Computed values

## MnPbF6 (P4/mmm), on the lattice of HgPbF6
DFT-PBE results
mean density of states in a window of roughly ±0.2 eV centred on EF: 0.165 states/eV per atom
spin polarization around the Fermi energy: 29.20 %
maximum local spin moment: 3.418 Bohr magnetons

## YTiO3 (P63/mmc)
DFT-PBE results
mean density of states in a window of roughly ±0.2 eV centred on EF: 0.506 states/eV per atom
spin polarization around the Fermi energy: 53.96 %
maximum local spin moment: 0.293 Bohr magnetons
experiment: YTiO3 (Pnma): ordered moment 0.753 μB (for Ti, the component along the 7.6 Å axis, at 2 K, by neutron diffraction, on a powder)

## CsCl-type RuSi (Pm-3m)
DFT (r2SCAN) results
mean density of states in a window of roughly ±0.2 eV centred on EF: 0.110 states/eV per atom
isotropic shear modulus μ (Hill approximation): 118.2 GPa
E_Hill: 311.1 GPa
C11: 545.3 GPa
C12: 151.2 GPa
C44: 82.80 GPa

## iron(III) sulfide (Fe2S3) (R-3c), -3% uniaxial strain along [0001]
DFT-PBEsol results
remark: doubtful
mean density of states in a window of roughly ±0.2 eV centred on EF: 0.280 states/eV per atom